Simulation summary

PET-OMat-S (machine-learned potential) predicts that ZnY2Cu2 (P4/mbm) has a G_Hill of 20.21 GPa, a Young's modulus (Voigt–Reuss–Hill average) of 55.30 GPa, a C11 of 86.63 GPa, a C12 of 72.36 GPa, a C13 of 50.32 GPa and a C33 of 109.0 GPa. PBEsol predicts that iron diboride (P6/mmm) has a bulk modulus B0 of 311 GPa. PBEsol gives MgHg2Hf3Ti3Ag3 (Cmm2) (uniaxially strained by +1% along [010]) an average volume per atom of 18.7 Å3/atom. r2SCAN gives Sc6TeO4 (C2/m) a ρ_calc of 4.757 g cm⁻³, a ⟨dNN⟩ of 2.279 Å, an a-axis length of 5.592 Å, a b lattice parameter of 10.68 Å, a c of 5.650 Å and an interaxial angle β in the conventional cell of 107.4 degrees. GFN1-xTB (tight binding) predicts that Pb4CdSeTe4 (I4/mmm) has a C44 of 10.94 GPa, an isotropic Poisson ratio (VRH) of 0.334, a longitudinal sound velocity vl (polycrystalline) of 3.771 km s⁻¹, a shear sound speed (polycrystalline) of 1.885 km s⁻¹ and a Debye temperature from elastic constants of 203.9 K. LDA predicts that Pt2Cu3Al5 (P4/mmm) (uniaxially strained by +2.4% along [110]) has a theoretical band-gap energy of 0.00 eV. r2SCAN gives Mg6Te5Se (C2/m) (+2.4% shear strain between [001] and [010]) a hole effective mass mh* harmonically averaged over directions of 0.366 m_e, a total energy per atom referenced to zero strain of 1.615 meV/atom and a shearing stress of 0.851 GPa. HSE06 predicts that CeCu2BiO2Se2 (P4mm) has a maximum local spin moment of 0.916 μB. PBEsol gives monoclinic Nb12WO33 (+1% (100) biaxial strain, out-of-plane dimension fixed) a theoretical band-gap energy of 2.01 eV. SevenNet-0 (machine-learned potential) gives SmAsSe (P4/nmm) an average volume per atom of 23.7 Å3/atom. rVV10 gives uranium monobismuthide (Pm-3m) an average DOS within approximately ±0.2 eV of the Fermi level of 1.322 states/eV per atom, a mean Fermi speed of 1.309 10⁵ m/s, an electron spin polarization in an energy window around EF of 77.09 %, a G_Hill of 23.63 GPa, a Young's modulus (Voigt–Reuss–Hill average) of 63.64 GPa and a C11 of 102.0 GPa. HSE06 predicts that CaTaNbIr3 (I4/mmm) has a theoretical band-gap energy of 0.00 eV. optB86b-vdW predicts that Y2ZrC3 (P-3m1) (remark: doubtful: it includes the strain energy of another functional's geometry) has a formation energy of -0.41 eV atom⁻¹. LDA predicts that LaMnTiSi2 (I-4m2) has an average volume per atom of 17.3 Å3/atom. MACE-MPA-0 (machine-learned potential) gives ordered Mg0.75Zn0.125Cd0.125Rh (Cmmm) (remark: without LO-TO splitting) a highest optical phonon frequency at Γ of 290 1/cm. r2SCAN predicts that CuFe2Si (Fm-3m) has an average DOS within approximately ±0.2 eV of the Fermi level of 0.875 states/eV per atom, a mean Fermi speed of 3.523 10⁵ m/s, an electron spin polarization in an energy window around EF of -63.80 % and a maximum local spin moment of 2.485 μB. PBEsol+DMFT predicts that Mn3In2Si (Cmmm) (remark: doubtful: the cells may differ in a second way, such as a distortion that only some of them made, so their differences needn't come from the stated change) has a largest local d moment surviving at long times in the paramagnet of 3.290 μB and a largest unscreened (instantaneous) d-shell local moment of 3.480 μB. r2SCAN gives Au2AgSb (P4/mmm) (cell parameters taken from Pd2AgSb) an average DOS within approximately ±0.2 eV of the Fermi level of 0.274 states/eV per atom, a mean Fermi speed of 10.47 10⁵ m/s, a C11 of 260.3 GPa, a C12 of 127.3 GPa, a C13 of 208.5 GPa and a C33 of 198.7 GPa. PET-OMAD-S (machine-learned potential) predicts that CaZnV2O7 (C2) has a bulk modulus B0 of 88 GPa. BEEF-vdW gives FeCo4Ni8 (C2/m) (under an applied pressure of 2 GPa) a net magnetization of 1.09 Bohr magnetons per atom. HISS+SOC gives HfMoZr4N6 (Pm) (uniaxial [001] strain of +2.4%, laterally clamped) a theoretical band-gap energy of 0.00 eV. HSE06 predicts that HfPd2In (P4/mmm) ((001) biaxial strain, ε = +1.6%) has a theoretical band-gap energy of 0.00 eV. As measured, unstrained HfPd2In (Heusler, Fm-3m) has a band gap of 0 eV (a metal, no gap). HSE06 gives Y2CoCu (P4/mmm) (remark: not the ground state) a theoretical band-gap energy of 0.00 eV. PET-OMat-S (machine-learned potential) predicts that Fe4CoPt3 (P4/mmm) has a formation energy of -0.17 eV atom⁻¹. r2SCAN predicts that Ti2PtNiCu2Al2 (P-4m2) has a bulk modulus B0 of 172 GPa. r2SCAN gives Sr3PbO4 (Pm-3m) (remark: without LO-TO splitting) a highest optical phonon frequency at Γ of 286 1/cm. r2SCAN gives Mn3AsCl2Br (Pm) (remark: doubtful: it includes the strain energy of another functional's geometry) a formation energy of -0.92 eV atom⁻¹. PBEsol gives copper indium diselenide (R-3m) ((0001) biaxial strain, ε = +1.5%) an average volume per atom of 19.9 Å3/atom. In experiments on unstrained CuInSe2 (I-42d), the volume is 24.30 Å³/atom (293 K, diffraction). r2SCAN predicts that NbMnAl (P6_3/mmc) (without spin polarization) has an average DOS within approximately ±0.4 eV of the Fermi level of 1.383 states/eV per atom and a total energy relative to the ferromagnetically initialized calculation of 1096 meV per Mn atom. SevenNet-0 (machine-learned potential) gives BaScB2O6 (R-3) a C44 of 19.20 GPa, an isotropic Poisson ratio (VRH) of 0.338, a longitudinal sound velocity vl (polycrystalline) of 5.293 km s⁻¹, a shear sound speed (polycrystalline) of 2.619 km s⁻¹ and a Debye temperature from elastic constants of 366.4 K. WC gives MnRh (Pm-3m) a theoretical band-gap energy of 0.00 eV. PBEsol+D3(BJ) gives ordered K2MgSn0.5Si0.5 (Amm2) a theoretical band-gap energy of 0.25 eV.